Calculated properties

When zirconium(I) chloride (R-3m) is calculated with optB86b-vdW, the mean atomic volume is 22.4 A^3/atom. As measured, ZrCl (R-3m) has a volume of 22.37 Å³/atom (diffraction). We ran r2SCAN+rVV10 on BiSbSe2I2 (P21/m) and found that its mean atomic volume is 32.6 A^3/atom.